r2SCAN+rVV10 run on InSbSe (Pm), 300 K finished: lattice thermal conductivity = 3.3 W m⁻¹ K⁻¹, lattice thermal conductivity κl in the absence of isotopic disorder = 3.3 W m⁻¹ K⁻¹, lattice thermal conductivity at a grain size of 100 nm = 2.1 W m⁻¹ K⁻¹, lattice thermal diffusivity = 2.7 mm²/s, isochoric volumetric heat capacity = 1.20 MJ/(m³ K), heat-capacity-weighted anharmonic linewidth-to-frequency ratio in percent = 0.94
DFT (r2SCAN) run on Cu2BeSiSe4 (I-42m), at 300 K finished: lattice contribution to the thermal conductivity parallel to a = 8.7 W m⁻¹ K⁻¹, LTC along the b-axis = 8.7 W m⁻¹ K⁻¹, phonon thermal conductivity parallel to c = 6.9 W m⁻¹ K⁻¹
DFT (r2SCAN) run on BaC2Ni (Amm2), 600 K finished: lattice thermal conductivity = 5.3 W m⁻¹ K⁻¹, lattice thermal conductivity κl in the absence of isotopic disorder = 5.4 W m⁻¹ K⁻¹, lattice thermal conductivity at a grain size of 100 nm = 3.8 W m⁻¹ K⁻¹, lattice thermal diffusivity = 2.2 mm²/s, isochoric volumetric heat capacity = 2.39 MJ/(m³ K), heat-capacity-weighted anharmonic linewidth-to-frequency ratio in percent = 3.5
r2SCAN+rVV10 run on Ta2Te3 (C2/m), 600 K (remark: metallic, and in good metals electrons carry most of the heat; by r2SCAN, their part is 3.4 W/(m K) at 300 K; the lattice part leaves out scattering by electrons, so may be too high) finished: lattice contribution to the thermal conductivity parallel to a = 0.46 W m⁻¹ K⁻¹, LTC along the b-axis = 4.0 W m⁻¹ K⁻¹, phonon thermal conductivity parallel to c = 2.0 W m⁻¹ K⁻¹
r2SCAN+rVV10 run on GeHfTe4 (Cmc21), 600 K finished: lattice contribution to the thermal conductivity parallel to a = 3.1 W m⁻¹ K⁻¹, LTC along the b-axis = 0.49 W m⁻¹ K⁻¹, phonon thermal conductivity parallel to c = 1.2 W m⁻¹ K⁻¹
DFT (r2SCAN) run on Ag2CuF6 (P21/c), 300 K finished: lattice thermal conductivity = 1.6 W m⁻¹ K⁻¹, lattice thermal conductivity κl in the absence of isotopic disorder = 1.6 W m⁻¹ K⁻¹, lattice thermal conductivity at a grain size of 100 nm = 1.5 W m⁻¹ K⁻¹, lattice thermal diffusivity = 0.59 mm²/s, isochoric volumetric heat capacity = 2.71 MJ/(m³ K), heat-capacity-weighted anharmonic linewidth-to-frequency ratio in percent = 6.2
DFT (r2SCAN) run on Gd3O6Sc (R-3), 600 K finished: lattice contribution to the thermal conductivity parallel to a = 5.0 W m⁻¹ K⁻¹, LTC along the b-axis = 5.0 W m⁻¹ K⁻¹, phonon thermal conductivity parallel to c = 4.3 W m⁻¹ K⁻¹
DFT (r2SCAN) run on ZnAs (zinc monoarsenide) (P-1), 300 K (remark: metallic, and in good metals electrons carry most of the heat; the lattice part leaves out scattering by electrons, so may be too high) finished: lattice contribution to the thermal conductivity parallel to a = 5.7 W m⁻¹ K⁻¹, LTC along the b-axis = 4.9 W m⁻¹ K⁻¹, phonon thermal conductivity parallel to c = 2.5 W m⁻¹ K⁻¹ [measured: ZnAs (Pbca): thermal conductivity = 2 W/(m K) (295 K, total conductivity measured at 2-400 K)]
r2SCAN+rVV10 run on VO(PO4) (vanadium oxyphosphate) (P4/n), 300 K finished: lattice thermal conductivity = 10 W m⁻¹ K⁻¹, lattice thermal conductivity κl in the absence of isotopic disorder = 10 W m⁻¹ K⁻¹, lattice thermal conductivity at a grain size of 100 nm = 7.9 W m⁻¹ K⁻¹, lattice thermal diffusivity = 4.3 mm²/s, isochoric volumetric heat capacity = 2.34 MJ/(m³ K), heat-capacity-weighted anharmonic linewidth-to-frequency ratio in percent = 1.4
r2SCAN+U run on Mg8Mn3O11 (R-3m), 300 K finished: lattice thermal conductivity = 12 W m⁻¹ K⁻¹, lattice thermal conductivity κl in the absence of isotopic disorder = 13 W m⁻¹ K⁻¹, lattice thermal conductivity at a grain size of 100 nm = 9.6 W m⁻¹ K⁻¹, lattice thermal diffusivity = 3.7 mm²/s, isochoric volumetric heat capacity = 3.29 MJ/(m³ K), heat-capacity-weighted anharmonic linewidth-to-frequency ratio in percent = 1.5
r2SCAN+rVV10 run on CaCdP2Sr (Cmc21), 300 K finished: lattice contribution to the thermal conductivity parallel to a = 3.7 W m⁻¹ K⁻¹, LTC along the b-axis = 2.1 W m⁻¹ K⁻¹, phonon thermal conductivity parallel to c = 2.3 W m⁻¹ K⁻¹
DFT (r2SCAN) run on SrSe2O5 (strontium diselenite) (P-1), 300 K finished: lattice thermal conductivity = 1.3 W m⁻¹ K⁻¹, lattice thermal conductivity κl in the absence of isotopic disorder = 1.3 W m⁻¹ K⁻¹, lattice thermal conductivity at a grain size of 100 nm = 1.0 W m⁻¹ K⁻¹, lattice thermal diffusivity = 0.62 mm²/s, isochoric volumetric heat capacity = 2.02 MJ/(m³ K), heat-capacity-weighted anharmonic linewidth-to-frequency ratio in percent = 3.0
DFT (r2SCAN) run on AgMgF6 (P-1), at 300 K finished: lattice thermal conductivity = 6.0 W m⁻¹ K⁻¹, lattice thermal conductivity κl in the absence of isotopic disorder = 6.0 W m⁻¹ K⁻¹, lattice thermal conductivity at a grain size of 100 nm = 4.8 W m⁻¹ K⁻¹, lattice thermal diffusivity = 2.1 mm²/s, isochoric volumetric heat capacity = 2.81 MJ/(m³ K), heat-capacity-weighted anharmonic linewidth-to-frequency ratio in percent = 3.0
r2SCAN+rVV10 run on orthorhombic potassium thioantimonate, 300 K finished: lattice contribution to the thermal conductivity parallel to a = 0.38 W m⁻¹ K⁻¹, LTC along the b-axis = 0.43 W m⁻¹ K⁻¹, phonon thermal conductivity parallel to c = 0.47 W m⁻¹ K⁻¹
DFT (r2SCAN) run on ordered Sn0.75Ge0.25O2 (Immm), 600 K finished: lattice thermal conductivity = 12 W m⁻¹ K⁻¹, lattice thermal conductivity κl in the absence of isotopic disorder = 12 W m⁻¹ K⁻¹, lattice thermal conductivity at a grain size of 100 nm = 8.5 W m⁻¹ K⁻¹, lattice thermal diffusivity = 3.6 mm²/s, isochoric volumetric heat capacity = 3.32 MJ/(m³ K), heat-capacity-weighted anharmonic linewidth-to-frequency ratio in percent = 2.5
DFT (r2SCAN) run on CaHfO6W (P-31c), 300 K finished: lattice thermal conductivity = 4.4 W m⁻¹ K⁻¹, lattice thermal conductivity κl in the absence of isotopic disorder = 4.4 W m⁻¹ K⁻¹, lattice thermal conductivity at a grain size of 100 nm = 3.2 W m⁻¹ K⁻¹, lattice thermal diffusivity = 1.9 mm²/s, isochoric volumetric heat capacity = 2.34 MJ/(m³ K), heat-capacity-weighted anharmonic linewidth-to-frequency ratio in percent = 2.7
DFT (r2SCAN) run on α-niobium dioxide, 300 K finished: lattice contribution to the thermal conductivity parallel to a = 5.5 W m⁻¹ K⁻¹, LTC along the b-axis = 5.5 W m⁻¹ K⁻¹, phonon thermal conductivity parallel to c = 7.8 W m⁻¹ K⁻¹ [measured: NbO2 (I41/a): thermal conductivity = 3 W/(m K) (film, 68 nm, in the basal plane, 295 K, time-domain thermoreflectance), thermal conductivity = 2.9 W/(m K) (film, 52 nm, along c, 295 K, time-domain thermoreflectance)]
DFT (r2SCAN) run on FLa2NTe (I-4m2), 300 K finished: lattice thermal conductivity = 4.0 W m⁻¹ K⁻¹, lattice thermal conductivity κl in the absence of isotopic disorder = 4.0 W m⁻¹ K⁻¹, lattice thermal conductivity at a grain size of 100 nm = 3.1 W m⁻¹ K⁻¹, lattice thermal diffusivity = 2.4 mm²/s, isochoric volumetric heat capacity = 1.63 MJ/(m³ K), heat-capacity-weighted anharmonic linewidth-to-frequency ratio in percent = 2.3
r2SCAN+rVV10 run on GeRb2Se4Zn (I-42m), 600 K finished: lattice contribution to the thermal conductivity parallel to a = 0.60 W m⁻¹ K⁻¹, LTC along the b-axis = 0.60 W m⁻¹ K⁻¹, phonon thermal conductivity parallel to c = 1.7 W m⁻¹ K⁻¹
DFT (r2SCAN) run on AgCuO8Se2 (P-1), 300 K finished: lattice thermal conductivity = 2.8 W m⁻¹ K⁻¹, lattice thermal conductivity κl in the absence of isotopic disorder = 2.8 W m⁻¹ K⁻¹, lattice thermal conductivity at a grain size of 100 nm = 2.2 W m⁻¹ K⁻¹, lattice thermal diffusivity = 1.2 mm²/s, isochoric volumetric heat capacity = 2.34 MJ/(m³ K), heat-capacity-weighted anharmonic linewidth-to-frequency ratio in percent = 3.4
DFT (r2SCAN) run on FNdTe (P4/nmm), 300 K finished: lattice contribution to the thermal conductivity parallel to a = 3.0 W m⁻¹ K⁻¹, LTC along the b-axis = 3.0 W m⁻¹ K⁻¹, phonon thermal conductivity parallel to c = 1.6 W m⁻¹ K⁻¹
r2SCAN+rVV10 run on α-germanium monoselenide (Pnma), 600 K finished: lattice thermal conductivity = 2.2 W m⁻¹ K⁻¹, lattice thermal conductivity κl in the absence of isotopic disorder = 2.2 W m⁻¹ K⁻¹, lattice thermal conductivity at a grain size of 100 nm = 1.9 W m⁻¹ K⁻¹, lattice thermal diffusivity = 1.3 mm²/s, isochoric volumetric heat capacity = 1.73 MJ/(m³ K), heat-capacity-weighted anharmonic linewidth-to-frequency ratio in percent = 2.5
DFT (r2SCAN) run on BiO6RhSr3 (R-3c), 600 K finished: lattice thermal conductivity = 1.8 W m⁻¹ K⁻¹, lattice thermal conductivity κl in the absence of isotopic disorder = 1.8 W m⁻¹ K⁻¹, lattice thermal conductivity at a grain size of 100 nm = 1.6 W m⁻¹ K⁻¹, lattice thermal diffusivity = 0.68 mm²/s, isochoric volumetric heat capacity = 2.72 MJ/(m³ K), heat-capacity-weighted anharmonic linewidth-to-frequency ratio in percent = 5.4
DFT (r2SCAN) run on CsPdAlF6 (Pnma), at 300 K finished: lattice contribution to the thermal conductivity parallel to a = 0.93 W m⁻¹ K⁻¹, LTC along the b-axis = 1.8 W m⁻¹ K⁻¹, phonon thermal conductivity parallel to c = 0.85 W m⁻¹ K⁻¹